First-principles data

Formula  Space group  Case  Method  Remark  Result  experimental value
InGaPSb  P3m1, no. 156  +2.4% (0001) biaxial strain, out-of-plane dimension fixed  GGA-PBEsol  -  lowest ω_opt(Γ) (< 0 if imaginary) 44.68 cm⁻¹  -
PdNi3GeSi3  Pm  -2.25% biaxial strain in the (100) plane, other dimensions held  GGA-PBEsol  -  mean nearest-neighbour (NN) spacing 2.290 angstrom; d_min(Ge–first shell) 2.267 angstrom; largest Ge–ligand distance in the first coordination shell 2.757 angstrom  -
perovskite GdGaO3  -  -  PBE+U  -  a-axis length 5.632 angstrom; cell length b 7.710 angstrom; cell parameter along the c axis 5.378 angstrom  a = 5.537 Å (295 K, diffraction, on the paper's own axes)
Pr3Fe4Ge4  I-42m, no. 121  -  GGA-PBE  -  cell volume per atom 19 Å3/atom  -
Na4RuIrO6  C2, no. 5  +1.5% [100] uniaxial strain  GGA-PBEsol  -  largest single-site spin moment (m_max) 1.498 μB; E(ε) − E(0) 1.147 meV atom⁻¹; uniaxial stress (tension positive) 2.371 GPa  -
IrCo2Pt  I-4m2, no. 119  +1% (100) biaxial strain, out-of-plane dimension fixed  GGA-PBEsol  -  magnetization M 0.8 μB/atom  -
SrHfO3  Imma, no. 74  -  GGA-PBEsol  -  calculated Eg (direct) 4.064 eV  SrHfO3 (Pnma): band gap = 6.1 eV (film, spectroscopic ellipsometry)
HfW2S3Se3  -  freestanding sheet, +1% in-plane biaxial strain  GGA-PBEsol  -  lowest ω_opt(Γ) (< 0 if imaginary) 60.89 cm⁻¹  -
ordered MnSe0.5Te0.5  P-6m2, no. 187  -  GGA-PBEsol  -  a-axis length 3.804 angstrom; cell parameter along the c axis 6.218 angstrom; mass per unit volume 6.744 g/cm^3; mean nearest-neighbour (NN) spacing 2.656 angstrom; d_min(Mn–first shell) 2.620 angstrom; largest Mn–ligand distance in the first coordination shell 2.859 angstrom  -
HfSiO4  Cmmm, no. 65  -1.5% [001] uniaxial strain  r2SCAN+rVV10  -  calculated electronic band gap 2.3 eV  unstrained HfSiO4 (amorphous): band gap = 6.0 eV
wurtzite CdTe  P63mc  -  r²SCAN  -  stiffness matrix element C33 69.45 GPa; stiffness matrix element C44 11.53 GPa; νH 0.347; polycrystalline P-wave velocity 3.214 km/s; S-wave velocity of the polycrystalline material 1.556 km/s; Debye temperature from elastic constants 158.7 K  CdTe (F-43m): Poisson's ratio = 0.4, Debye temperature = 162 K; CdTe (zincblende, F-43m): longitudinal speed of sound = 3.4 km/s (300 K), transverse speed of sound = 1.7 km/s (300 K)
In2GaP3  I-4m2  -  PET-OMat-S (machine-learned potential)  -  E_f -0.3 eV atom⁻¹  -
InGa3N3As  P3m1, no. 156  -  GFN1-xTB (tight binding)  -  cell volume per atom 16 Å3/atom  -
LiScMn2O4  P4/mmm  -  GGA-PBE  not the ground state  cell volume per atom 11 Å3/atom  -
ordered W0.5Mo0.5O3  Pmma, no. 51  -  HSE06@PBE  -  calculated electronic band gap 1.8 eV  -
CoZnOSe  P3m1, no. 156  constrained to the CoZnOS lattice  GGA-PBEsol  -  magnetization M 0.7 μB/atom  -
LaAl6  P4/nbm, no. 125  -  rSCAN  -  density of states N(E) averaged over approximately EF ± 0.4 eV 0.269 states/eV per atom  -
3C-GeC  -  +2.4% [111] uniaxial strain  LDA  doubtful: it includes the strain energy of another functional's geometry  E(ε) − E(0) 21.22 meV atom⁻¹  -
InGa2N3  P3m1, no. 156  -  PBE0@PBE  -  calculated electronic band gap 1.9 eV  -
Hf2ZrV2O10  R3m, no. 160  -  PET-OMat-S (machine-learned potential)  -  cell volume per atom 10 Å3/atom  -
SnTiNb2S8  P3m1  -  r2SCAN+D3(BJ)-ATM  -  density of states N(E) averaged over approximately EF ± 0.4 eV 0.349 states/eV per atom  -
CuAl2-type Zr2Ni  -  +1.5% (100) biaxial strain  GGA-PBEsol  -  calculated electronic band gap 0.0 eV  unstrained Zr2Ni (I4/mcm): band gap = 0 eV (a metal, no gap)
TaPtGe  P4/nmm  at 6 GPa  PET-MAD-S 1.6 (machine-learned potential)  -  cell volume per atom 16 Å3/atom  -
KBaI2Br  P4/mmm, no. 123  -  SCAN  -  calculated Eg (direct) 3.986 eV  -
ordered Si0.5Ge0.5  Imm2, no. 44  -0.5% (001) biaxial strain  LDA  -  cell volume per atom 22 Å3/atom  -
Hf2ZrTiO8  C222, no. 21  -  r²SCAN  -  CBM effective mass 0.97 mₑ  -
Zn2SnGeO6  R3  -1.6% biaxial strain in the (0001) plane  vdW-DF-cx  -  calculated Eg (direct) 1.503 eV  -
ZrVN2  P4/mmm, no. 123  -  MS2  doubtful  E_f -1.5 eV atom⁻¹  -
Au2AgPb  P-6m2  at 0.5 GPa  GGA-PBE  -  cell volume per atom 24 Å3/atom  -
ordered W0.25Mo0.75Se2  Pmm2, no. 25  +1.5% (010) biaxial strain  LDA (VWN)  -  calculated Eg (direct) 1.190 eV  -
rhombohedral FeF3  R-3c  -1.5% biaxial strain in the (0001) plane  PET-OMat-S (machine-learned potential)  -  Γ-point frequency of the computational cell's topmost phonon branch 617.5 cm⁻¹; E(ε) − E(0) 0.744 meV atom⁻¹; mean in-plane normal stress in the tension-positive convention -0.554 GPa  -
Ba5CoPb3O12  Cm, no. 8  -  PBE+U  -  E_f -2.2 eV atom⁻¹  -